Simulation summary

formula; symmetry; case; functional; remark; calculated band-gap energy [eV]; measured
nickel(II) sulfide; Fm3̄m, #225; -; MS-PBEl; -; 0.00; NiS (hexagonal NiAs-type, low-temperature phase, P63/mmc): band gap 0.15 eV (single crystal, optical reflectivity)
NiPd₅Ag₂; P2/m, #10; cell parameters taken from Pd₅PtAg₂; HSE06 hybrid DFT; -; 0.00; -
Nb2Cu; Fmmm; -; MN15-L; -; 0.00; -
BeZn₂CdSeTe₃; Pm, #6; at 2 gigapascals; HLE16; -; 1.96; -
Cu₃AsS₄; P4̄3m, #215; -; OFR2; -; 0.00; Cu3AsS4 (phase not stated): band gap 1.24 eV (298 K)
LiFe₂IO₆; R3, #146; -; HSE06 hybrid DFT; -; 3.12; -
ordered CsNaS₀.₅Te₀.₅; P4mm, #99; -; AM05; -; 2.13; -
Ti3NbN4; Pmm2; -; HSE06 hybrid DFT; -; 0.00; -
t-zirconia; -; -; mBJ; -; 5.01; band gap 5.8 eV (tetragonal)
CoAgGaSe₂S; P1, #1; -; r2SCAN meta-GGA; not the ground state; 0.50; -
GaGeIO₆; P312, #149; -; DFT-LDA; -; 1.05; -
Sc₂CoIn; P4/mmm, #123; ε_biax = -0.5% in the (100) plane; PBEsol+DMFT; -; 0.00; -
B₂NP; P3m1, #156; ε_biax = -1.5% in the (112̄0) plane; AM05; doubtful: the gap is so narrow that the bands may be crossed or inverted; 0.13; -
half-Heusler HfIrAs; F-43m; -; r2SCAN0; -; 1.13; -
iron palladium; I4₁/amd, #141; ε_biax = +0.5% in the (001) plane; HSE06 hybrid DFT; -; 0.00; -
LaPtZnAl2; I4mm; on the lattice of SrPtZnAl2; HSE06 hybrid DFT; -; 0.00; -
ordered PbS₀.₈Se₀.₂; R3m, #160; cell parameters taken from Hg₅S₄Se; HSE06 hybrid DFT; -; 0.53; -
HfTi3C4; Cmmm; on the lattice of NbTi3C4; HSE06 hybrid DFT; -; 0.00; -
MgTlF₃; Pm3̄m, #221; -; M08-SO; -; 7.50; -
LaPtSn; P6̄m2, #187; -3.6% biaxial strain parallel to (112̄0), zero out-of-plane strain; HSE06 hybrid DFT; -; 0.00; -
LiSr₂CuO₄; P4/mmm, #123; cell parameters taken from LiSr₂AgO₄; M11-L; -; 0.76; -
ordered InGa₀.₅Al₀.₅O₃; P6̄m2, #187; ε_biax = +2.4% in the (0001) plane; r2SCAN+rVV10; -; 2.22; -
K2YBiS4; P2/m; +2.25% uniaxial strain along [100]; DFT (PBEsol); -; 2.14; -
Au₂B; Pnnm, #58; -; SCAN+rVV10; -; 0.00; -